Calculated properties

Crystal	Space group	System	Functional	Result	measured
Hf4ZnSn	P4/nmm	2 + 2 superlattice	HSE06	DOS within ~0.4 eV of EF 0.467 states/eV per atom	-
MnP-type GeRh	-	-	r²SCAN	V/N 15 Å^3/atom	volume 15.01 Å³/atom (diffraction)
Co₂Fe₄GeSi	P4̄m2, No. 115	superlattice with a 1 + 1 repeat	PBEsol	DOS within ~0.4 eV of EF 0.619 states/eV per atom; spin polarisation near the Fermi level 0.47 %; largest local spin magnetic moment μ_spin 2.641 μ_B	-
BaNi₂Si₄SrZn₂	C222, No. 21	-	PET-OMat-S (machine-learned potential)	compression modulus 78 GPa	-